Computed values

triclinic C4H6O2S2 [P-1, no. 2] / r2SCAN+D3(BJ) / calculated E_gap 2.7 eV
Pb5SnSe6 [P-3m1], +3% biaxial strain in the (11-20) plane / B3LYP / calculated E_gap 0.9 eV
Ga7NAs6 [R3m] / hybrid DFT (HSE06) / calculated E_gap 0.0 eV
Ag2ZnAlTe4 [Ama2] / HSE03 / calculated E_gap 0.0 eV
rhombohedral Al4InN2P3 [R3m, no. 160] / B1WC / calculated E_gap 0.7 eV
trigonal ordered VSe1.75S0.25 [P3m1, no. 156], spins ferromagnetic / HSE06+D3(BJ) / calculated E_gap 0.0 eV
monoclinic CCsN5O2 [Cc, no. 9], on the lattice of RbCN5O2 / GW (G0W0@PBE) / calculated E_gap 6.2 eV
Yb2PdPtSb2 [P-4m2] / HSEsol / calculated E_gap 0.0 eV
orthorhombic Cu2GeS3 [Imm2, no. 44] / PBEsol+D3(BJ) / calculated E_gap 0.0 eV; vs experiment: Cu2GeS3 (Cc): band gap 1.59 eV (exciton photoluminescence)
rhombohedral BaO8P2Pb2 [R3m, no. 160] / HSEsol / calculated E_gap 4.9 eV
In4Al3P5Bi2 [R3m] / AM05 / calculated E_gap 0.0 eV
tetragonal NbPSe [P4/nmm, no. 129], on the lattice of UPSe / hybrid DFT (HSE06) / calculated E_gap 0.0 eV
ZnSnSe3 [R-3] / DFT (r2SCAN) / calculated E_gap 0.8 eV
tetragonal CoNi5Pt2 [I4/mmm, no. 139] / DFT (r2SCAN) / calculated E_gap 0.0 eV
W4S6TeSe [Pm] / r2SCAN+D3(BJ) / calculated E_gap 0.7 eV
orthorhombic CuMoO4 [Cmmm, no. 65] / DFT (PBEsol) / calculated E_gap 0.0 eV